{"compound": "cadmium metastannate", "space_group": "#12", "method": "PBE", "remark": "doubtful: it includes the strain energy of another functional's geometry", "formation energy [eV per atom]": -1.21}
{"compound": "Mo₂SSeTe₂", "space_group": "#156", "system": "-2% biaxial strain in the (0001) plane", "method": "PBE0", "calculated smallest direct gap [eV]": 1.423}
{"compound": "Co₂AgCu", "space_group": "#160", "method": "PBEsol", "magnetic moment [μB per atom]": 0.81}
{"compound": "Cd₂HgZnS₄", "space_group": "#156", "method": "GW (G0W0@PBE)", "calculated smallest direct gap [eV]": 1.272}
{"compound": "AgAu₃O₂", "space_group": "#166", "system": "-0.75% biaxial strain in the (0001) plane", "method": "PBEsol", "calculated band gap [eV]": 0.77}
{"compound": "MoFe₂B₄", "space_group": "#71", "system": "+0.75% biaxial strain in the (100) plane", "measured": "unstrained MoFe2B4 (Immm): volume = 8.47 Å³/atom (diffraction)", "method": "PET-OMat-S (machine-learned potential)", "volume [Å³ per atom]": 8.4}
{"compound": "ScGaSi₂O₇", "space_group": "#5", "system": "at 15 GPa", "method": "B3LYP", "calculated smallest direct gap [eV]": 6.867}
{"compound": "ordered Sc₀.₅In₀.₅N", "space_group": "#156", "system": "-1.5% biaxial strain in the (0001) plane", "method": "GW (G0W0@PBE)", "calculated band gap [eV]": 2.18}
{"compound": "Pb2BiTaO6", "space_group": "Pmm2", "method": "rev-vdW-DF2", "hole mass (harmonic mean over directions) [m_e]": 1.406}
{"compound": "SiO2", "space_group": "C2", "method": "GLLB-SC", "remark": "doubtful", "hole mass (harmonic mean over directions) [m_e]": 4.582}
{"compound": "YNi₂Ge₂", "space_group": "#139", "method": "PET-OMat-S (machine-learned potential)", "formation energy [eV per atom]": -0.69}
{"compound": "CoZrNi₂Si₄", "space_group": "#6", "system": "on the lattice of CoPtNi2Si4", "method": "PBEsol", "mean distance to the nearest neighbour [Å]": 2.267, "mean distance from the Zr site to its 10 nearest neighbours [Å]": 2.807}
{"compound": "MoP", "space_group": "P4/nmm", "method": "PBEsol", "density of states within about 0.4 eV of the Fermi level [states/eV per atom]": 0.445, "energy relative to the P63/mmc structure [meV/atom]": 145.1}
{"compound": "BaAlSi", "space_group": "#187", "system": "-1.5% biaxial strain in the (0001) plane, other dimensions held", "method": "PET-OMAD-S (machine-learned potential)", "energy relative to the unstrained cell [meV/atom]": 5.618, "mean in-plane stress, positive in tension [GPa]": -2.389}
{"compound": "ScBN2", "space_group": "P3m1", "method": "PBEsol", "volume [Å³ per atom]": 9.9}
{"compound": "Hf₃Si₅C₈", "space_group": "#81", "method": "PET-OMAD-S (machine-learned potential)", "formation energy [eV per atom]": -0.05}
{"compound": "NbSeTe", "system": "2D sheet", "method": "PBEsol", "work function [eV]": 5.28}
{"compound": "Fe₃Ni₄", "space_group": "#12", "system": "-3% biaxial strain in the (100) plane", "method": "WC", "magnetic moment [μB per atom]": 1.49}
{"compound": "NbWAl₂N₄", "space_group": "#156", "method": "PET-MAD-S 1.6 (machine-learned potential)", "formation energy [eV per atom]": -0.96}
{"compound": "MgS₂", "space_group": "#166", "system": "+4.5% shear strain between [0001] and [1-100]", "method": "PBEsol", "lowest optical phonon at the zone centre (negative if imaginary) [cm⁻¹]": 154.0}
{"compound": "mawbyite (H₂PbFe₂As₂O₁₀)", "system": "spins ferromagnetic", "method": "PBE", "magnetic moment [μB per atom]": 0.59}
{"compound": "Sn3Se5S", "system": "sheet", "method": "HSE06@PBE", "calculated band gap [eV]": 1.51}
{"compound": "Cs₂LiGaCl₆", "space_group": "#225", "method": "PBE", "bulk modulus [GPa]": 20}
{"compound": "PZT 50/50", "space_group": "#25", "system": "+3% biaxial strain in the (001) plane", "method": "PBEsol", "remark": "doubtful: the cells may differ in a second way, such as a distortion that only some of them made, so their differences needn't come from the stated change", "hole mass (harmonic mean over directions) [m_e]": 0.568, "energy relative to the unstrained cell [meV/atom]": 5.469}